La₂PdPtBi₂ (R3m) | DFT-HSE06 | volume 27 Å³/atom
Hf3S (I-4) | r2SCAN+rVV10 | volume 19 Å³/atom
pyrochlore FeF₃ | PBE+U | volume 18 Å³/atom [measured: volume 17.20 Å³/atom (diffraction)]
BeCN₂ (I4̄2d) | DFT-PBE | volume 10 Å³/atom